DFT results

Q: What does DFT-HSE06 give for a two-dimensional structure of HfZr2Se6?
A: The calculated smallest direct gap is 1.944 eV.

Q: What does DFT-PBEsol give for VNbO4 in Pmma?
A: The calculated band gap is 0.0 eV.

Task: estimate the DFT-PBEsol result for Ni2AuIn3 in Cccm (at 5 GPa).
Answer: lattice constant a 5.220 Å, lattice constant b 9.315 Å, lattice constant c 8.802 Å, density 10.22 g/cm³, mean distance to the nearest neighbour 2.619 Å and shortest distance from Au to its first shell of neighbours 2.610 Å

Task: estimate the r²SCAN+rVV10 result for PbHgS2 in P3m1.
Answer: hole mass (harmonic mean over directions) 0.654 m_e

Q: What does DFT-PBE give for LiNbO3-type zinc metatitanate in R3c, #161 (uniaxial strain ε = +1.5% along [1-100])?
A: The hole mass (harmonic mean over directions) is 1.993 m_e, the energy relative to the unstrained cell is 1.324 meV/atom and the uniaxial stress, positive in tension is 2.750 GPa.

Task: estimate the DFT-PBEsol result for ordered Zr0.5Hf0.5Si in Pmmn, #59.
Answer: density 7.756 g/cm³, mean distance to the nearest neighbour 2.705 Å, lattice constant a 3.871 Å, lattice constant b 7.546 Å, lattice constant c 4.778 Å and mean distance from the Hf site to its 10 nearest neighbours 2.881 Å

Q: What does PET-OMat-S (machine-learned potential) give for AuInTe2 in P3m1, #156?
A: The volume is 35 Å³ per atom.

Q: What does DFT-PBEsol give for Ni4HfZrSi4 in Cmmm (+1% uniaxial strain along [010], other dimensions held)?
A: The mean distance to the nearest neighbour is 2.377 Å, the shortest distance from Zr to its first shell of neighbours is 2.875 Å and the longest distance from Zr to its first shell of neighbours is 3.060 Å.

Task: estimate the DFT-PBE result for AuTe2I in Pmma, #51 (biaxial ε∥ = -1.2%, (001) plane).
Answer: calculated band gap 0.0 eV

Task: estimate the PET-OMat-S (machine-learned potential) result for La2FeAlO6 in P4/mmm, #123.
Answer: lowest optical phonon at the zone centre (negative if imaginary) -111.3 cm⁻¹

Q: What does DFT-PBE give for RbFe2S3 in Cmcm, #63 (uniaxial strain ε = +0.8% along [100])?
A: The longest distance from S to its first shell of neighbours is 2.192 Å and the mean transverse strain is -0.245 %.

Task: estimate the PBE+D3 result for ordered Mg0.25Hg0.25Zn0.5Te in P-4m2, #115.
Answer: electron effective mass 0.09 electron masses

Experimentally, unstrained BaZr0.5Ti0.5O3 (alloy, Pm-3m) has a band gap of 3.3 eV (diffuse reflectance).
Task: estimate the DFT-PBEsol result for ordered BaZr0.5Ti0.5O3 in P4mm, #99 (biaxial ε∥ = -1%, (110) plane).
Answer: calculated band gap 2.4 eV

Q: What does DFT-PBEsol give for rutile GeO2 in P42/mnm (+0.8% uniaxial strain along [100])?
A: The lowest optical phonon at the zone centre (negative if imaginary) is 144.1 cm⁻¹.

Task: estimate the MACE-MPA-0 (machine-learned potential) result for ordered In0.5Ga0.5P0.5As0.5 in R3m, #160 (biaxial ε∥ = +1.5%, (0001) plane).
Answer: energy relative to the unstrained cell 4.654 meV/atom and mean in-plane stress, positive in tension 1.919 GPa

Q: What does DFT-PBEsol give for RbBe2BO3F2 in R32, #155 (biaxial ε∥ = -3.6%, (0001) plane)?
A: The hole mass (harmonic mean over directions) is 1.643 m_e, the energy relative to the unstrained cell is 27.74 meV/atom and the mean in-plane stress, positive in tension is -9.880 GPa.

Task: estimate the DFT-r2SCAN result for LaNi2GaSi in I4mm, #107.
Answer: density of states within about 0.2 eV of the Fermi level 0.864 states/eV per atom

Task: estimate the DFT-PBE result for TiOF2 (titanium oxyfluoride) in P4/mmm, #123 (P = 3 GPa) (remark: doubtful).
Answer: electron effective mass 1.44 electron masses

Q: What does PET-OMAD-S (machine-learned potential) give for TlAlF4 (thallium tetrafluoroaluminate) in P4/mmm, #123 (uniaxial strain ε = +3% along [001])?
A: The energy relative to the unstrained cell is 2.726 meV/atom and the uniaxial stress, positive in tension is 2.054 GPa.

Q: What does DFT-PBE give for Pb2TiSnO6 in Fm-3m, #225?
A: The lattice constant a is 8.090 Å, the density is 8.493 g/cm³, the mean distance to the nearest neighbour is 2.160 Å, the shortest distance from Sn to its first shell of neighbours is 2.072 Å and the longest distance from Sn to its first shell of neighbours is 2.072 Å.

Task: estimate the rigid-ion Morse (force field) result for Mg4Zn3O7 in R-3m, #166 (ordered, space group R-3m, 14% unlike pairs).
Answer: volume 9 Å³ per atom

Q: What does SevenNet-0 (machine-learned potential) give for LiMn2Te4 in Fd-3m, #227?
A: The volume is 28 Å³ per atom.

Q: What does DFT-PBE give for VAlN in P4/nmm, #129?
A: The calculated band gap is 0.0 eV.

Q: What does DFT-PBEsol give for ordered Mg2Cd0.5Zn0.5As2 in Pm, #6 (biaxial ε∥ = -1%, (100) plane)?
A: The electron effective mass is 0.21 electron masses.